Calculated properties

## GdRhS₂ (P4/mmm, no. 123)
GGA-PBE results
D_calc: 6.94 g cm⁻³
energy relative to competing phases: 270 meV/atom
E_coh: 5.04 eV/atom
density of states at the Fermi energy: 0.68 per eV per atom

## sodium nickel fluoride (NaNiF₃) (Cmcm, no. 63)
spin-polarised G0W0 from HSE06 results
separation between the conduction band edge and the lowest unoccupied d level in G₀W₀ starting from HSE06: 0.71 eV

## MgMnWBr₇ (P2/c, no. 13)
r²SCAN+U+rVV10 results
maximum local magnetic moment: 4.55 μ_B
Js: 0.00 T
lowest energy among non-FM spin configurations, referenced to FM: -88 meV per magnetic atom

## BaLaCrO₄ (Cmc2₁, no. 36)
r²SCAN+U results
maximum local magnetic moment: 2.34 μ_B
Js: 0.00 T
lowest energy among non-FM spin configurations, referenced to FM: -84 meV per magnetic atom

## RbBe₂F₅ (P321, no. 150)
HSE results
theoretical minimum vertical gap between the valence and conduction bands: 9.21 eV
D_calc: 2.71 g cm⁻³
energy relative to competing phases: -10 meV/atom

## LiPdMoF₆ (P4₂nm, no. 102)
r²SCAN+U results
heat of formation: -2.43 eV/atom

## K₃Mn₂Si₂O₈ (C2, no. 5)
GGA-PBE results
maximum local magnetic moment: 3.42 μ_B
Js: 0.00 T
absolute value of the spin polarization at EF: 0.0 %
lowest energy among non-FM spin configurations, referenced to FM: 0.0 meV per magnetic atom

## Cs₂CdSn (Cmcm, no. 63)
r²SCAN results
magnetic moment per atom: 0.00 μB/atom

## magnesium silicon nitride (MgSiN₂) (R-3m, no. 166)
the RPA on formation and cohesion (on PBEsol's orbitals) results
ΔEf^RPA: -1.01 eV/atom
cohesive energy E_coh from ACFDT-RPA: 4.85 eV/atom

## Rb2Zn3S4 (Ibam)
HSE results
theoretical minimum vertical gap between the valence and conduction bands: 3.74 eV
D_calc: 3.72 g cm⁻³
energy relative to competing phases: -21 meV/atom

## LaFeSi₂ (Cmcm, no. 63)
r²SCAN results
heat of formation: -0.58 eV/atom

## Ba7Al13 (P-3m1)
r²SCAN results
D_calc: 3.99 g cm⁻³
energy relative to competing phases: 30 meV/atom
E_coh: 3.32 eV/atom
density of states at the Fermi energy: 0.37 per eV per atom
experiment: density = 3.87 g/cm³ (single crystal, measured density)

## SrGd2Fe2O7 (P42/mnm)
HSE results
maximum local magnetic moment: 6.85 μ_B
Js: 0.00 T
lowest energy among non-FM spin configurations, referenced to FM: -124 meV per magnetic atom

## Rb₂Cr₃S₄ (Cm, no. 8), transition: Néel
PBE force theorem, mean field results
mean-field Néel temperature from the magnetic force theorem: 919 K

## antimony telluroiodide (SbTeI) (C2/m, no. 12)
GGA-PBE results
D_calc: 5.24 g cm⁻³
energy relative to competing phases: 18 meV/atom
E_coh: 2.38 eV/atom
experiment: SbTeI (orthorhombic): density = 5.96 g/cm³ (X-ray density)

## CsZn₂PS (I4mm, no. 107)
r²SCAN+rVV10 results
cell volume per atom: 23.5 Å³ per atom

## GdLuSc₂Al₄ (P4/mmm, no. 123)
r²SCAN results
cell volume per atom: 20.9 Å³ per atom

## lithium iron(III) oxide (LiFeO₂) (I-42d, no. 122)
r²SCAN+U results
magnetic moment per atom: 0.00 μB/atom

## layered LiCoO2 (R-3m)
G0W0 from r²SCAN results
theoretical minimum direct gap minus fundamental gap from G0W0, excluding exciton binding: 0.05 eV

## HfNiIr (Pnma)
r²SCAN results
D_calc: 15.75 g cm⁻³
energy relative to competing phases: 98 meV/atom
E_coh: 6.71 eV/atom
density of states at the Fermi energy: 0.55 per eV per atom

## ZrNH (R-3m, no. 166)
r²SCAN results
D_calc: 5.39 g cm⁻³
energy relative to competing phases: 60 meV/atom
E_coh: 5.51 eV/atom

## Li₂MnCrO₄ (C2/c, no. 15)
a study of an altermagnet's splitting in HSE06 (with PBE+U's k-mesh correction) results
mean altermagnetic spin-splitting energy calculated with the HSE06 hybrid functional: 0.079 eV

## LiFeSi₂O₆ (P2₁, no. 4)
r²SCAN+U results
cell volume per atom: 19.6 Å³ per atom
experiment: LiFeSi2O6 (C2/c): volume = 10.39 Å³/atom (diffraction)

## germanium phosphide (GeP) (I4mm, no. 107)
r²SCAN+rVV10 results
D_calc: 4.85 g cm⁻³
energy relative to competing phases: 104 meV/atom
E_coh: 3.72 eV/atom
density of states at the Fermi energy: 0.25 per eV per atom
experiment: GeP (tetragonal high-pressure phase (distorted NaCl), quenched, I4mm): density = 4.9 g/cm³ (X-ray density)

## NaLiGeO₃ (P2₁, no. 4)
r²SCAN results
cell volume per atom: 12.1 Å³ per atom

## V₄SiSb₂ (I4/mcm, no. 140), ISPIN = 1
r²SCAN results
D_calc: 6.99 g cm⁻³
E_coh: 4.41 eV/atom
density of states at the Fermi energy: 0.90 per eV per atom

## AuTe2I (Pmma)
r²SCAN results
cell volume per atom: 31.9 Å³ per atom
experiment: volume = 30.24 Å³/atom (diffraction)

## TlLuTe₂ (P6₃/mmc, no. 194)
r²SCAN+rVV10 results
D_calc: 7.93 g cm⁻³
energy relative to competing phases: 5 meV/atom
E_coh: 4.11 eV/atom
experiment: TlLuTe2 (α-NaFeO2 type, R-3m): density = 7.73 g/cm³ (X-ray density)

## CaAuF₇ (Imma, no. 74)
r²SCAN results
theoretical energy band gap: 1.85 eV

## Rb2MnTiCl6 (Pmma)
r²SCAN+U+rVV10 results
D_calc: 3.09 g cm⁻³
energy relative to competing phases: -4 meV/atom

## LaNi8 (R3m)
r²SCAN results
maximum local magnetic moment: 0.80 μ_B
Js: 0.41 T
absolute value of the spin polarization at EF: 69 %
lowest energy among non-FM spin configurations, referenced to FM: 38 meV per magnetic atom

## KAuSe2 (Pmmm)
r²SCAN results
cell volume per atom: 30.1 Å³ per atom
experiment: KAuSe2 (P4/mbm): volume = 27.16 Å³/atom (diffraction)